Computed values

1. Ag8 S6 Si1 [Pna21, no. 33]: BLYP (remark: it relaxed far from the starting structure) length of lattice vector a 15.586 angstrom, b lattice parameter 7.868 angstrom, c-axis length 11.092 angstrom; vs experiment: a = 15.058, b = 7.436, c = 10.541 Å (298 K, powder XRD, on the paper's own axes)
2. tetradymite-type Sb2Te2Se: BEEF-vdW length of lattice vector a 4.281 angstrom, c-axis length 31.862 angstrom; vs experiment: a = 4.188, c = 29.937 Å (302 K, diffraction)